First-principles data

hybrid DFT (HSE06) predicts that the Na4CdAs2 (11-20) surface [R-3m] (12.8-Å-thick slab) has an ionization potential of 3.95 eV.
PBE0+SOC gives HgGa2Se2 [C2/m] (remark: doubtful: it relaxed to a cell whose proportions differ from the given one's by over 8%) a computed band gap of 2.52 eV.
DFT (LDA) gives the Ti3ZnAl2 (110) surface [P4/mmm] (7.9-Å-thick slab) (remark: doubtful: it includes the strain energy of another functional's geometry) a surface energy of 2.10 J/m2.
DFT (r2SCAN) predicts that Ba at the Cs position in Cs2MgSnTe4 [I-42m] (1-in-8 replacement) has a substitution energy of -0.61 eV.
rev-vdW-DF2 predicts that TaS2 [R-3m] has a density of states within about 0.4 eV of the Fermi level of 0.462 states/eV per atom.
PET-OMat-S (machine-learned potential) predicts that AuCu2Ag4In2 [Cm] has a shear modulus (Hill average) of 15.47 GPa, a Young's modulus (Hill average) of 43.90 GPa, a highest zone-centre vibration of the computed cell of 153.9 cm⁻¹, an energy of mixing from AuAg6In2 and AuCu6In2 in the C2/m structure of 39.85 meV/atom, a Poisson's ratio (Hill average) of 0.419 and a longitudinal speed of sound in a polycrystal of 3.264 km/s.
r2SCAN+rVV10+SOC gives the HfAuN (10-11) surface [R-3m] (12.1-Å-thick slab) (remark: doubtful: it includes the strain energy of another functional's geometry) a surface energy of 1.59 J/m2.
r2SCAN+D3(BJ) gives a sheet of V3Te2 [I4/mmm] (2 layers) a density of states within about 0.2 eV of the Fermi level of 0.705 states/eV per atom.
vdW-DF-cx gives a neutral Co vacancy in Mg2RuCoSb2 [C2/c] (24-atom supercell, referenced to the pure elements) (remark: doubtful: it includes the strain energy of another functional's geometry) a formation energy of 0.14 eV.
r2SCAN+D3(BJ) gives NbSn3S8 [P2/m] a volume of 22.5 Å³/atom.
DFT-PBEsol gives Sr2Au2Ge3 [Cmcm] (remark: without LO-TO splitting) a highest zone-center phonon of 263 cm-1.
DFT (r2SCAN) gives La8GeP3Te4 [R-3m] a density of states within about 0.4 eV of the Fermi level of 0.367 states/eV per atom.
r2SCAN+SOC gives RuSn5Pb3 [P-62m] (remark: doubtful: the cell and its end members may not have kept one structure) an energy of mixing from RuSn8 and RuPb8 in the P-62m structure of -5.964 meV/atom.
DFT-PBEsol gives Ca4SnO5 [I4] a volume of 14.2 Å³/atom.
DFT (r2SCAN) gives the FePt3Ni4 (010) surface [Immm] (9.4-Å-thick slab) (remark: doubtful) a spin polarisation near the Fermi level of -73.68 %.
r2SCAN+D3(BJ) gives a 2D sheet of HfZr2S6 [P-31m] (1-layer slab) a cleavage energy of 0.33 J/m2.
DFT (r2SCAN) predicts that LiTl2TiCl6 [R-3] has a lattice constant a of 7.023 Å, a lattice constant c of 17.11 Å, a density of 4.609 g/cm³, a mean distance to the nearest neighbour of 2.614 Å and a shortest distance between two atoms of 2.421 Å.
DFT-PBEsol gives NbCrGaC [P6_3mc] a density of states within about 0.4 eV of the Fermi level of 0.662 states/eV per atom.
hybrid DFT (HSE06) predicts that Zr2NbIn [P4/mmm] has a density of states within about 0.2 eV of the Fermi level of 0.765 states/eV per atom and a mean Fermi velocity of 4.317 10⁵ m/s.
hybrid DFT (HSE06) gives Ge at the Bi position in La3Sn4Bi [I4/mcm] (1-in-4 replacement) a density of states within about 0.4 eV of the Fermi level of 0.455 states/eV per atom.
HISS gives the monoclinic Y2O3 (001) surface [C2/m] (22.5-Å-thick slab) a computed band gap of 2.36 eV. When bulk Y2O3 (Ia-3) is measured, the band gap is 5.6 eV (approximate).
DFT (r2SCAN) gives a 2D sheet of ordered Sn0.5Ge0.5S0.5Te0.5 [Pm] (1-layer slab) (remark: doubtful) an electron affinity of 4.24 eV.
hybrid DFT (HSE06) gives the Mg2Eu (10-10) surface [P6_3/mmc] (5.4-Å-thick slab) a work function of 2.85 eV.
PBEsol+DMFT gives Co at the Cu position in stannite Cu2CdGeTe4 (1-in-8 replacement) a largest lasting moment of a d shell in the paramagnet of 1.913 μB and a largest instantaneous moment of a d shell of 1.992 μB.
PET-OMat-S (machine-learned potential) gives the Ag4In5 (100) surface [C2/m] (5.0-Å-thick slab) a surface energy of 0.52 J/m2.
DFT (LDA) predicts that W at the Ta position in Ti3Ta2NbRu6 [P-3m1] (1-in-8 replacement) (remark: doubtful: it includes the strain energy of another functional's geometry) has a substitution energy of 1.39 eV.
vdW-DF-cx predicts that a neutral O vacancy (next to 1 Si and 3 Zn) in ordered Mg0.5Zn1.5SiO4 [Imm2] (28-atom supercell, referenced to the pure elements) (remark: doubtful: it includes the strain energy of another functional's geometry) has a formation energy of 4.70 eV.
vdW-DF2 gives a neutral native Ru interstitial in RuAgSn4 [Fmmm] (24-atom supercell, referenced to the pure elements) (remark: doubtful: it includes the strain energy of another functional's geometry) a formation energy of 1.70 eV.
hybrid DFT (HSE06) gives the ordered PbSe0.5Te0.5 (010) surface [C2/m] (17.8-Å-thick slab) a computed band gap of 1.25 eV. Experimentally, bulk PbSe0.5Te0.5 (alloy, Fm-3m) has a band gap of 0.3 eV (300 K, optical gap).
r2SCAN+rVV10 gives Cl at the S position (site 2 of 2) in ordered Hf0.75Ti0.25SSe [P-3m1] (1-in-12 replacement) a substitution energy of -0.01 eV.
rMS-RPBEl gives the (010) surface of In2Ga2N3As [Cm] (8.5 Å film) an ionization potential of 4.65 eV.
DFT (r2SCAN) predicts that As substituting for P in LaPt2SnP [Cmme] (1 in 6) has a substitution energy of 0.24 eV.